Q: What does PET-OMat-S (machine-learned potential) give for monoclinic ScTl2GaSe4 [P2/m, No. 10]?
A: The shear modulus (Hill average) is 18.61 GPa and the Young's modulus (Hill average) is 48.69 GPa.

Task: estimate the HSE06 result for defect chalcopyrite CdAl2Te4 (+3% biaxial strain parallel to (001)).
Answer: calculated band gap 2.45 eV

Q: What does PET-OMat-S (machine-learned potential) give for InGaPAs [R3m]?
A: The volume is 25.1 Å³/atom.

Task: estimate the LDA result for tetragonal Cs2CdPbBr6 [P4/mmm, No. 123] (+3% biaxial strain parallel to (100)).
Answer: energy relative to the unstrained cell 13.25 meV/atom and mean in-plane stress, positive in tension 1.847 GPa

Q: What does PBE give for orthorhombic MnB4 (manganese tetraboride) [Immm, No. 71] (ferromagnetic)?
A: The net moment is 0.12 μB/atom.

Q: What does PBEsol give for trigonal NbCo2 [P-3m1, No. 164]?
A: The density of states at the Fermi level is 1.113 states/eV per atom, the mean Fermi velocity is 3.048 10⁵ m/s, the spin polarisation near the Fermi level is -48.87 % and the largest spin moment on one atom is 1.469 μB.

Q: What does PBE give for tetragonal Ba2TiSnO6 [P4/mmm, No. 123]?
A: The energy of formation is -2.63 eV/atom.

Q: What does PBE0@PBE give for MgPbZnS3 [Imm2]?
A: The calculated band gap is 1.96 eV.

Q: What does PBE give for SrHfBr2 [P-3m1] (remark: doubtful: it includes the strain energy of another functional's geometry)?
A: The energy of formation is -0.64 eV/atom.

Task: estimate the PET-OMat-S (machine-learned potential) result for rhombohedral Ba6In5N [R-3c, No. 167] (-2.4% biaxial strain parallel to (11-20)).
Answer: volume 36.1 Å³/atom
When unstrained Ba6In5N (R-3c) is measured, the volume is 35.98 Å³/atom (293 K, diffraction).

Q: What does PBE give for monoclinic HfWTi2O8 [Cm, No. 8] (remark: doubtful: it includes the strain energy of another functional's geometry)?
A: The energy of formation is -2.82 eV/atom.

Task: estimate the PBE result for trigonal Mg4Se3Te [P3m1, No. 156].
Answer: calculated smallest direct gap 1.658 eV

Q: What does MACE-MPA-0+D3(BJ) (machine-learned potential) give for beta-tellurium trioxide (shear strain of +2.25% between the [0001] and [11-20] directions)?
A: The lowest optical phonon at the zone centre (negative if imaginary) is 211.7 cm⁻¹.

Task: estimate the GLLB-SC result for wurtzite magnesium telluride [P63mc, No. 186] (+2.4% strain applied along the [0001] axis).
Answer: calculated smallest direct gap 4.262 eV
When unstrained MgTe (β, wurtzite, P63mc) is measured, the band gap is 3.49 eV (direct).

Task: estimate the revPBE result for tetragonal Mo4FeCoB4 [P4/m, No. 83] (+1% biaxial strain parallel to (110)).
Answer: net moment 0.20 μB/atom

Task: estimate the r2SCAN result for orthorhombic Be3ZnO4 [Amm2, No. 38] (remark: doubtful: it includes the strain energy of another functional's geometry).
Answer: energy of formation -2.55 eV/atom

Task: estimate the PBEsol result for tetragonal Nb2S5 [I4/mmm, No. 139] (at p = 7.5 GPa).
Answer: density of states within about 0.2 eV of the Fermi level 0.375 states/eV per atom

Q: What does WC give for cubic WO3 (tungstic oxide) [Pm-3m, No. 221] (-1.6% strain applied along the [001] axis)?
A: The lowest optical phonon at the zone centre (negative if imaginary) is -270.8 cm⁻¹.

Q: What does PET-OMat-S (machine-learned potential) give for cubic Li2AgIn [F-43m, No. 216]?
A: The volume is 17.9 Å³/atom.
Measurements on Li2AgIn (F-43m) find a volume of 17.74 Å³/atom (diffraction).

Q: What does CHGNet 0.3.0 (machine-learned potential) give for rhombohedral InGaZnO4 (IGZO) [R3m, No. 160]?
A: The volume is 12.2 Å³/atom.

Q: What does PET-OMat-S (machine-learned potential) give for TiTa [P3m1]?
A: The volume is 18.0 Å³/atom.

Task: estimate the PBEsol result for Li8TiO6 [P63cm].
Answer: volume 9.5 Å³/atom

Q: What does RPBE give for face-centered cubic nickel?
A: The density of states within about 0.2 eV of the Fermi level is 1.547 states/eV per atom, the mean Fermi velocity is 3.016 10⁵ m/s, the spin polarisation near the Fermi level is -78.42 % and the largest spin moment on one atom is 0.641 μB.
When it is measured, the ordered moment is 0.6 μB (for Ni, reduced to saturation at 0 K).

Task: estimate the PBE+D3 result for orthorhombic LiCH3O3 [Pna21, No. 33] (remark: doubtful: it includes the strain energy of another functional's geometry).
Answer: energy of formation -1.25 eV/atom

Q: What does r2SCAN give for trigonal YScGaN3 [P3m1, No. 156]?
A: The volume is 11.8 Å³/atom.

Task: estimate the r2SCAN result for tetragonal GeSb2Se2Te2 [I-4m2, No. 119].
Answer: volume 28.4 Å³/atom

Q: What does PBEsol give for trigonal C5Si [P3m1, No. 156] (+0.75% biaxial strain parallel to (0001))?
A: The lowest optical phonon at the zone centre (negative if imaginary) is 279.1 cm⁻¹, the mean electronic relative permittivity is 6.937, the long-wavelength refractive index (mean over directions) is 2.634 and the birefringence (extraordinary less ordinary index) is -0.038.

Task: estimate the revPBE result for Cu3Au-type HfIr3.
Answer: elastic constant C44 200.7 GPa, Poisson's ratio (Hill average) 0.263, longitudinal speed of sound in a polycrystal 4.860 km/s, transverse speed of sound in a polycrystal 2.755 km/s and elastic Debye temperature 363.6 K

Q: What does vdW-DF-cx give for WMoSe3Te [P3m1]?
A: The calculated band gap is 0.70 eV.

Task: estimate the WC result for trigonal CoAl (cobalt aluminide) [P3m1, No. 156].
Answer: net moment 0.56 μB/atom

Q: What does PBEsol give for triclinic SrV2P4O14 [P-1, No. 2] (-0.75% strain applied along the [010] axis)?
A: The largest spin moment on one atom is 1.880 μB, the energy relative to the unstrained cell is 0.193 meV/atom and the uniaxial stress, positive in tension is -0.673 GPa.

Q: What does PBEsol give for hexagonal Sc12MnCoTe4 [P-62m, No. 189] (+2.25% biaxial strain parallel to (0001))?
A: The lattice constant a is 7.795 Å, the lattice constant c is 7.364 Å, the density is 4.986 g/cm³, the mean distance to the nearest neighbour is 2.823 Å, the shortest distance from Co to its first shell of neighbours is 2.578 Å and the longest distance from Co to its first shell of neighbours is 2.578 Å.